We ran r²SCAN50 on Mg3Zn3S4Se2 (P3m1) (uniaxial [1-100] strain of +1%) and found that its computed Eg (direct) is 5.672 eV.

We ran HISS on TiZrW2C4 (titanium zirconium tungsten carbide) (P2/m) and found that its DOS within ~0.2 eV of EF is 0.214 states/eV per atom.

When NiAg2In3 (P3m1) is calculated with PBEsol, the formation energy from the elements is 0.12 eV per atom.

We ran SOGGA11 on ZrWCSi (R3m) and found that its DOS within ~0.2 eV of EF is 0.316 states/eV per atom and its average Fermi velocity is 3.175 10⁵ m/s.

When fluorite-type PtSn2 (Fm-3m) ((111)-plane biaxial strain: +0.75%) is calculated with MS1, the cell volume per atom is 22.4 Å³ per atom. In the lab, unstrained PtSn2 (Fm-3m) shows a volume of 22.25 Å³/atom (diffraction).

We ran rVV10 on S (R-3m) and found that its cell volume per atom is 22.3 Å³ per atom. In the lab, S (Fddd) shows a volume of 26.15 Å³/atom (293 K, diffraction).

When Hf2TaSi2Ge (Cmmm) is calculated with r²SCAN+SOC, the DOS within ~0.2 eV of EF is 0.455 states/eV per atom.

When BiNbO4 (Cmc21) is calculated with r²SCAN+rVV10 (remark: doubtful), the me* is 0.96 m_0.